Computed values

CsRb2KS2 (P-4m2), +2.4% uniaxial strain along [100] | r2SCAN | static permittivity: 6.3
AlInN2 (P-4m2), +3% uniaxial strain along [100], other dimensions held | r2SCAN+D3(BJ) | static permittivity: 10.5
rhombohedral F6NaRb2Tl (R-3), -0.75% (0001) biaxial strain | r2SCAN | static permittivity: 8.7
trigonal Rb2S4ScY (P-3m1) | PBEsol | static permittivity: 13.5
rhombohedral LaGaO3 (R-3c), +3.6% uniaxial strain along [1-100], other dimensions held | r2SCAN | static permittivity: 36.7 [expt.: LaGaO3 (Pnma): static permittivity = 27 (by microwave measurement, on a polycrystal)]
cubic BiRuV (F-43m) | r2SCAN (remark: doubtful) | static permittivity: 55.1
tetragonal LiNaRaSe4Sn (I-4), uniaxial [001] strain of +3.6%, laterally clamped | PBEsol | static permittivity: 11.0
tetragonal ordered In0.5Al0.5P (P-4m2) | PBEsol | static permittivity: 12.1
tetragonal AgLaMoO8W (I-4) | PBEsol | static permittivity: 13.5
monoclinic ordered Cs1.5Rb0.5PdSe2 (C2) | r2SCAN (remark: doubtful: the k-mesh, or the interpolation on it, may be too coarse) | static permittivity: 9.3
rhombohedral BaNa4P2 (R-3m) | PBEsol (remark: doubtful) | static permittivity: 23.0
monoclinic BiGaO3 (Cm), at p = 3 GPa | r2SCAN (remark: doubtful: two programs disagree under PBEsol) | static permittivity: 48.8
orthorhombic Cu4S2Te2Ti (Fmm2) | PBEsol (remark: doubtful) | static permittivity: 13.1
pyrite-type GeN2, at p = 10 GPa | PBEsol | static permittivity: 14.6
BaCaMgTe3 (Cmcm), -3% biaxial strain in the (100) plane | PBEsol (remark: doubtful) | static permittivity: 13.1
Rb3La3S3Te2Se (Cm), on the lattice of K3La3S3Te2Se | PBEsol | static permittivity: 12.2